Computed values

Ba7Cu24MgO32 (Fmm2) / HSE06 / theoretical band gap 2.82 eV
Rb3YF6 (I4/mmm) / DD-r²SCANH with spin-orbit coupling / theoretical band gap 10.94 eV
In2MgN2 (#166) / HSE06 / theoretical band gap 1.06 eV
Pb3Se2O6I2 (#15) / r2SCAN / theoretical band gap 3.16 eV
CuNdS2 (#14) / HSE06 (remark: 4f levels left out) / theoretical band gap 2.05 eV
Fe6MnGe (#225) / r2SCAN / theoretical band gap 0.00 eV
Ga2AuCuO4 (#187) / DD-r²SCANH with spin-orbit coupling / theoretical band gap 1.65 eV
chalcopyrite ZnGeP2 (I-42d) / HSE06 / theoretical band gap 1.93 eV; vs experimental value: band gap = 2.0 eV (single crystal, absorption edge and electroreflectance)
Sn16ZnMg15O48 (#146), start: r²SCAN / GW (G0W0@r²SCAN) / theoretical band gap 5.27 eV
defect chalcopyrite In2HgTe4 (#82) / HSE06 / theoretical band gap 1.30 eV; vs experimental value: band gap = 0.86 eV
CuK2Sb (#63) / HSE06 / theoretical band gap 1.76 eV
SnGaTe (#166) / r²SCAN+rVV10 / theoretical band gap 0.00 eV
InMg2PN4 (#31) / DD-r²SCANH with spin-orbit coupling / theoretical band gap 3.94 eV
YbN3O9 (#14) / HSE06 / theoretical band gap 3.97 eV
Ba8Sr23TiO32 (Pmmm) / PBE0 / theoretical band gap 2.18 eV
LaN2 (C2/c) / HSE06 / theoretical band gap 0.00 eV
rutile GeO2, start: r²SCAN / GW (G0W0@r²SCAN) / theoretical band gap 4.40 eV; vs experimental value: optical gap = 5.35 eV (rutile, direct-allowed transition)
zinc-blende InSb (F-43m) / HSE06 / theoretical band gap 0.37 eV; vs experimental value: band gap = 0.17 eV (sphalerite, 300 K, direct)
Al2La5 (#72) / r2SCAN / theoretical band gap 0.00 eV
BiAgS2 (#166) / HSE06 / theoretical band gap 1.05 eV; vs experimental value: BiAgS2 (phase not stated): optical gap = 0.9 eV (reflectivity)
PbPd2BaAs (#139) / r2SCAN / theoretical band gap 0.00 eV
Sn2Pr2O7 pyrochlore / HSE06 (remark: 4f levels left out) / theoretical band gap 4.39 eV
Ba8Sr7Bi8In8RhO48 (P1) / B3LYP / theoretical band gap 0.00 eV
ZnLi2Cl4 (#227), start: r²SCAN / GW (G0W0@r²SCAN) / theoretical band gap 7.43 eV